First-principles data

Crystal & Space group & System & Method & Remark & Result & observed \\
\hline
Ba2TiVS6 & P-3m1 & - & r2SCAN+rVV10 & doubtful & DOS within ~0.2 eV of E_F 0.214 states/eV per atom & - \\
SiSn & I-4m2, tetragonal & - & PBE & - & DOS within ~0.2 eV of E_F 0.417 states/eV per atom; average electron speed at the Fermi level 12.24 10⁵ m/s & - \\
NbWS2Se2 & - & freestanding sheet, +4.5% biaxial strain in its plane & GFN1-xTB (tight binding) & - & DOS within ~0.2 eV of E_F 0.945 states/eV per atom; strain energy E_s 34.30 meV per atom; mean normal membrane stress (tension positive) 3.412 N/m & - \\
HgBa2CuO4 & P4/mmm, tetragonal & +3% biaxial strain in the (001) plane & LDA & - & DOS within ~0.2 eV of E_F 0.097 states/eV per atom; strain energy E_s 16.83 meV per atom; half-trace of the in-plane stress tensor (compression negative) 5.026 GPa & - \\
SnPbGe2 & P-4m2 & - & PBEsol & doubtful & DOS within ~0.2 eV of E_F 0.139 states/eV per atom & - \\
GaAlSb2 & C2/m, monoclinic & - & revPBE & doubtful: the k-mesh, or the interpolation on it, may be too coarse & DOS within ~0.2 eV of E_F 0.343 states/eV per atom; average electron speed at the Fermi level 9.849 10⁵ m/s & - \\
TaNiSi2 & Pmn21 & on the lattice of HfNiSi2 & AM05 & - & DOS within ~0.2 eV of E_F 0.426 states/eV per atom & - \\
RuPdNi2Ge4 & Pm, monoclinic & +1.5% biaxial strain in the (001) plane, other dimensions held & PBEsol & - & DOS within ~0.2 eV of E_F 0.369 states/eV per atom; strain energy E_s 6.839 meV per atom; half-trace of the in-plane stress tensor (compression negative) 5.158 GPa & - \\
NiAl & R-3m, rhombohedral & started as C2/m & r2SCAN & - & DOS within ~0.2 eV of E_F 0.378 states/eV per atom; average electron speed at the Fermi level 6.577 10⁵ m/s; total energy with respect to the CuPt structure type 1.21 meV per atom & - \\
ThCr2Si2-type BaCo2As2 & I4/mmm & - & AM05 & - & DOS within ~0.2 eV of E_F 0.792 states/eV per atom; near-E_F spin polarization 26.76 %; maximum local spin moment 0.484 μB & - \\
AlB2-type NbB2 & P6/mmm & -2% uniaxial strain along [0001] & PBEsol & - & DOS within ~0.2 eV of E_F 0.317 states/eV per atom; average electron speed at the Fermi level 8.439 10⁵ m/s; strain energy E_s 4.272 meV per atom; axial stress under uniaxial loading (tensile positive) -7.177 GPa & - \\
PdNiIn3 & P3m1 & -0.75% uniaxial strain along [11-20] & PBE & - & DOS within ~0.2 eV of E_F 0.327 states/eV per atom; strain energy E_s 0.319 meV per atom; axial stress under uniaxial loading (tensile positive) -0.719 GPa & - \\
MnPtTe2 & Pmma, orthorhombic & +1% uniaxial strain along [100] & PBEsol & - & DOS within ~0.2 eV of E_F 0.683 states/eV per atom; near-E_F spin polarization -18.57 %; maximum local spin moment 3.182 μB; strain energy E_s 0.562 meV per atom; axial stress under uniaxial loading (tensile positive) 1.038 GPa & - \\
BaHfGe2Cl & Cc & +2.4% uniaxial strain along [100] & r2SCAN & - & DOS within ~0.2 eV of E_F 0.319 states/eV per atom; strain energy E_s 2.351 meV per atom; axial stress under uniaxial loading (tensile positive) 1.304 GPa & - \\
La2RuAlO6 & P4/mmm, tetragonal & at 4 GPa & PBEsol & - & DOS within ~0.2 eV of E_F 0.350 states/eV per atom & - \\
Sc3YBN5 & R3m, rhombohedral & - & WC & - & DOS within ~0.2 eV of E_F 0.020 states/eV per atom & - \\
tetragonal SrRuO3 & I4/mcm, tetragonal & +2.4% uniaxial strain along [100] & AM05 & - & DOS within ~0.2 eV of E_F 0.619 states/eV per atom; near-E_F spin polarization -16.81 %; maximum local spin moment 1.024 μB & unstrained SrRuO3 (perovskite, Pnma): ordered moment 1.4 μB (for Ru, neutron diffraction) \\
MnFe3 & P4/mmm, tetragonal & - & PBE & - & DOS within ~0.2 eV of E_F 0.980 states/eV per atom; average electron speed at the Fermi level 2.458 10⁵ m/s; near-E_F spin polarization 41.34 %; maximum local spin moment 2.290 μB & - \\
MnPtIn & P63/mmc & - & LDA & - & DOS within ~0.2 eV of E_F 0.654 states/eV per atom; near-E_F spin polarization -37.65 %; maximum local spin moment 3.675 μB & - \\
α-NiS & - & -1% biaxial strain in the (0001) plane & LDA & - & DOS within ~0.2 eV of E_F 0.576 states/eV per atom; average electron speed at the Fermi level 3.713 10⁵ m/s; strain energy E_s 2.219 meV per atom & - \\
GaAlNSb & Pmm2, orthorhombic & - & PBE & - & DOS within ~0.2 eV of E_F 0.312 states/eV per atom; average electron speed at the Fermi level 7.165 10⁵ m/s; VRH shear modulus G 26.42 GPa; E_VRH 70.73 GPa & - \\
omega-phase Ti & - & - & PBE & - & DOS within ~0.2 eV of E_F 0.980 states/eV per atom; average electron speed at the Fermi level 2.209 10⁵ m/s & - \\
RuCoNiSi6 & P3m1, trigonal & - & PBE & - & DOS within ~0.2 eV of E_F 0.372 states/eV per atom & - \\
Re3N & P-6m2, hexagonal & +1% biaxial strain in the (11-20) plane & r2SCAN & doubtful: the k-mesh, or the interpolation on it, may be too coarse & DOS within ~0.2 eV of E_F 0.437 states/eV per atom; average electron speed at the Fermi level 6.077 10⁵ m/s & - \\
L12 Ni3Fe & Pm-3m, cubic & - & PBEsol & - & DOS within ~0.2 eV of E_F 0.748 states/eV per atom; near-E_F spin polarization -59.90 %; maximum local spin moment 2.832 μB & ordered moment 2.97 μB (Cu3Au type (L1_2), for Fe, 298 K, neutron diffraction and magnetization) \\
LuSnPBr & R3m & +0.75% uniaxial strain along [0001] & r2SCAN & - & DOS within ~0.2 eV of E_F 0.519 states/eV per atom; average electron speed at the Fermi level 2.583 10⁵ m/s & - \\
face-centered cubic Co & - & - & PBEsol & - & DOS within ~0.2 eV of E_F 1.118 states/eV per atom; average electron speed at the Fermi level 3.897 10⁵ m/s; near-E_F spin polarization -72.98 %; maximum local spin moment 1.638 μB & Co (cubic close-packed (fcc), nanocrystalline, Fm-3m): ordered moment 1.8 μB (film, 21.6 nm, for Co, 300 K, SQUID magnetometry) \\
ilmenite TiFeO3 & - & - & PBE & - & DOS within ~0.2 eV of E_F 0.390 states/eV per atom; near-E_F spin polarization -100 %; maximum local spin moment 3.552 μB & ordered moment 4 μB (ilmenite, for Fe) \\
HfIr2NiSi4 & Pm, monoclinic & -0.8% biaxial strain in the (010) plane & PBEsol & - & DOS within ~0.2 eV of E_F 0.506 states/eV per atom & - \\
ZrNi3GeSi3 & Pm, monoclinic & on the lattice of TiNi3GeSi3 & revPBE & - & DOS within ~0.2 eV of E_F 0.539 states/eV per atom & - \\
Ru9Rh & P-6m2 & - & LAK & - & DOS within ~0.2 eV of E_F 0.830 states/eV per atom & - \\
HfZrSe2Te2 & Pm, monoclinic & -2.4% uniaxial strain along [001] & LDA & - & DOS within ~0.2 eV of E_F 0.235 states/eV per atom; strain energy E_s 4.725 meV per atom; axial stress under uniaxial loading (tensile positive) -2.241 GPa & - \\